compound & symmetry & case & functional & result & experimental value \\
\hline
Nb9Fe2Ru & No. 12 & (001) in-plane biaxial strain of -1% & r2SCAN meta-GGA & a 8.945 Å; b lattice parameter 6.310 Å; cell parameter along the c axis 7.179 Å; density ρ 9.040 g/cm^3; ⟨d_NN⟩ 2.727 Å; minimum distance from Ru to its nearest neighbors 2.737 Å & - \\
Bi2S2Te & C2/m & - & r2SCAN+D3(BJ) & a 7.196 Å; b lattice parameter 4.155 Å; cell parameter along the c axis 9.946 Å; density ρ 7.015 g/cm^3; ⟨d_NN⟩ 2.842 Å; average distance d_avg from S to the 3 nearest atoms 2.748 Å & - \\
LaB2C2 & No. 127 & - & r2SCAN meta-GGA & a 5.390 Å; cell parameter along the c axis 4.000 Å; density ρ 5.274 g/cm^3; ⟨d_NN⟩ 1.796 Å & a = 5.402, c = 3.959 Å (diffraction) \\
Rb2LiAlF6 & No. 164 & - & HSE06 hybrid DFT & a 5.955 Å; cell parameter along the c axis 4.953 Å; density ρ 3.481 g/cm^3; ⟨d_NN⟩ 2.067 Å & - \\
Cs2SnCl2I2 & No. 139 & - & HSE06 hybrid DFT & a 5.638 Å; cell parameter along the c axis 19.33 Å; density ρ 3.833 g/cm^3; ⟨d_NN⟩ 3.201 Å; minimum distance from Sn to its nearest neighbors 2.819 Å; d_max from Sn to its first coordination shell 2.819 Å & a = 5.59, c = 18.898 Å \\
ordered Sc0.5In0.25Al0.25N & No. 166 & (0001) in-plane biaxial strain of +1.5% & r2SCAN meta-GGA & a 3.202 Å; cell parameter along the c axis 30.36 Å; density ρ 5.317 g/cm^3; ⟨d_NN⟩ 2.218 Å; minimum distance from N to its nearest neighbors 2.161 Å; d_max from N to its first coordination shell 2.306 Å & - \\
GaB4P4Sb & Imm2 & - & r2SCAN meta-GGA & a 3.412 Å; b lattice parameter 3.415 Å; cell parameter along the c axis 24.74 Å; density ρ 4.132 g/cm^3; ⟨d_NN⟩ 2.064 Å & - \\
Si6GeCSn4 & No. 5 & (001) in-plane biaxial strain of +1.2% & r2SCAN meta-GGA & a 5.718 Å; b lattice parameter 17.28 Å; cell parameter along the c axis 5.592 Å; density ρ 4.375 g/cm^3; ⟨d_NN⟩ 2.314 Å; minimum distance from Sn to its nearest neighbors 2.292 Å & - \\
SrI2 & R-3m & - & HSE06+D3 & a 4.805 Å; cell parameter along the c axis 21.41 Å; density ρ 3.973 g/cm^3; ⟨d_NN⟩ 3.293 Å & SrI2 (Pbca): density = 4.55 g/cm³ \\
PtNi3Ge2Si2 & No. 38 & - & r2SCAN meta-GGA & a 3.346 Å; b lattice parameter 6.450 Å; cell parameter along the c axis 9.632 Å; density ρ 9.148 g/cm^3; ⟨d_NN⟩ 2.386 Å & - \\
6H-SiC & - & (0001) in-plane biaxial strain of +0.8% & r2SCAN meta-GGA & a 3.102 Å; cell parameter along the c axis 15.08 Å; density ρ 3.178 g/cm^3; ⟨d_NN⟩ 1.891 Å; minimum distance from C to its nearest neighbors 1.889 Å; d_max from C to its first coordination shell 1.898 Å & unstrained SiC (6H, P63mc): a = 3.07 Å (300 K); unstrained SiC (α (6H), P63mc): density = 3.2 g/cm³ \\
Ag2CdSiSe4 & No. 121 & +0.5% [001] uniaxial strain & HSE06 hybrid DFT & a 5.830 Å; cell parameter along the c axis 12.22 Å; density ρ 5.373 g/cm^3; ⟨d_NN⟩ 2.433 Å; minimum distance from Se to its nearest neighbors 2.291 Å; d_max from Se to its first coordination shell 2.689 Å & - \\